We ran r2SCAN on scheelite-type ScVO4 (space group I41/a) (-1% biaxial strain in the (001) plane) and found that its volume is 10 Å³/atom. When unstrained ScVO4 (I41/amd) is measured, the volume is 11.72 Å³/atom (diffraction).
When RuCo5Cu2 (space group Immm) is calculated with PBEsol, the volume is 11 Å³/atom.
We ran PBEsol on orthorhombic Co₅Fe (space group Cmmm, orthorhombic) and found that its volume is 11 Å³/atom.
We ran MACE-MPA-0 (machine-learned potential) on 15R-ZnS (space group R3m) and found that its volume is 20 Å³/atom. As measured, ZnS (R3m) has a volume of 19.85 Å³/atom (15-layer polytype, diffraction).
When hexagonal ZrMgTe₂ (space group P6₃/mmc, hexagonal) (at a pressure of 0.5 GPa) is calculated with PBEsol, the volume is 24 Å³/atom.
We ran mBEEF on monoclinic BiSr₄Br₅ (space group C2/m, monoclinic) and found that its volume is 40 Å³/atom.
When tetragonal In₅PtHf (space group P4/mmm, tetragonal) is calculated with r²SCAN+rVV10, the volume is 22 Å³/atom.
When orthorhombic PtNi₃V₆ (space group Amm2, orthorhombic) (at a pressure of 12 GPa) is calculated with PET-OMat-S (machine-learned potential), the volume is 12 Å³/atom.
When rhombohedral AlYO₃ (space group R-3c, rhombohedral) is calculated with AM05, the volume is 10 Å³/atom. As measured, AlYO3 (P63/mmc) has a volume of 12.34 Å³/atom (diffraction).
We ran r2SCAN on zircon-type ScPO4 (space group I41/amd) and found that its volume is 11 Å³/atom. When it is measured, the volume is 10.43 Å³/atom (diffraction).
We ran PBEsol on MnNiSe2O8 (space group P-3m1) (remark: not the ground state) and found that its volume is 13 Å³/atom.
When triclinic C₈H₁₂Cl₄N₄O₂V₂ (space group P-1, triclinic) (at a pressure of 0.5 GPa) is calculated with r²SCAN+D3(BJ), the volume is 12 Å³/atom. In experiments on C8H12Cl4N4O2V2 (P-1) at ambient pressure, the volume is 13.76 Å³/atom (120 K, diffraction).